Within PBE, rock-salt PbSe (under 2 GPa pressure) is found to have a mean atomic volume of 28.8 Å³ per atom. In experiments on PbSe (Fm-3m) at ambient pressure, the volume is 28.71 Å³/atom (diffraction).

CdMgSSe [P3m1] was studied in PBE, where its calculated direct gap Eg,dir equals 1.759 eV.

VTa2N3 [P-6, No. 174] was studied in PBEsol, where its room-temperature resistivity equals 17.9 μΩ-cm.

δ′-Al3Li [Pm-3m, No. 221] was studied in r2SCAN, where its mean atomic volume equals 16.0 Å³ per atom.